{"formula": "Pb3Y5", "sg": "P63/mcm", "case": "biaxial ε_∥ = +3%, (10-10) plane", "xc": "DFT-PBEsol", "density of states within about 0.4 eV of the Fermi energy [states/eV per atom]": 0.690, "E_strained − E_unstrained [meV per atom]": 18.73, "mean biaxial stress (tension positive) [GPa]": 3.481}
{"formula": "SnCP2H5I3", "sg": "Amm2", "xc": "PBE+D3(BJ)", "remark": "doubtful: it includes the strain energy of another functional's geometry", "ΔE_f [eV atom⁻¹]": 0.0}
{"formula": "Ni6PtFe", "sg": "Fm-3m", "case": "biaxial ε_∥ = -2%, (111) plane", "xc": "DFT-PBE", "magnetic moment [Bohr magnetons per atom]": 0.9}
{"formula": "In2Ni3Sb2", "sg": "Cm", "case": "biaxial ε_∥ = -1.5%, (010) plane", "xc": "DFT-PBE", "density of states within about 0.2 eV of the Fermi energy [states/eV per atom]": 0.469, "E_strained − E_unstrained [meV per atom]": 3.782, "mean biaxial stress (tension positive) [GPa]": -2.250}
{"formula": "CaPb3I8", "case": "sheet, +1.5% biaxial strain in its plane", "xc": "r²SCAN+rVV10", "E_vac − E_VBM [eV]": 6.7}
{"formula": "Ga4PAs3", "sg": "Pm", "xc": "GW (G₀W₀@PBEsol)", "computed energy gap [eV]": 1.4, "measured": "Ga4PAs3 (alloy, F-43m): band gap 1.72 eV (film, photoluminescence)"}
{"formula": "Pb2Cs2Cl3Br3", "sg": "Pmmm", "case": "+1.6% [010] uniaxial strain", "xc": "DFT (LDA)", "computed lowest direct bandgap [eV]": 1.409, "measured": "unstrained CsPbBr1.5Cl1.5 (alloy, Pnma): band gap 2.72 eV"}
{"formula": "AlInO3", "sg": "R3m", "xc": "DFT-PBE", "Hill shear modulus [GPa]": 86.05, "isotropic Young's modulus in the Voigt–Reuss–Hill (VRH) scheme [GPa]": 223.1, "C11 [GPa]": 285.5, "C12 [GPa]": 141.2, "C13 [GPa]": 121.4}
{"formula": "AuK2As", "sg": "Cmcm", "case": "biaxial ε_∥ = -2%, (001) plane", "xc": "DFT-PBE", "E_strained − E_unstrained [meV per atom]": 3.636, "mean biaxial stress (tension positive) [GPa]": -1.002}
{"formula": "AlScLa2O6", "sg": "P4/mmm", "xc": "AM05", "remark": "doubtful: it includes the strain energy of another functional's geometry", "ΔE_f [eV atom⁻¹]": -3.3}
{"formula": "Co2NiSe4", "sg": "Fd-3m", "xc": "DFT-r2SCAN", "volume [Å3/atom]": 17}
{"formula": "cinnabar-phase HgSe", "sg": "P3121", "xc": "DFT-PBEsol", "remark": "doubtful", "density of states within about 0.2 eV of the Fermi energy [states/eV per atom]": 0.434}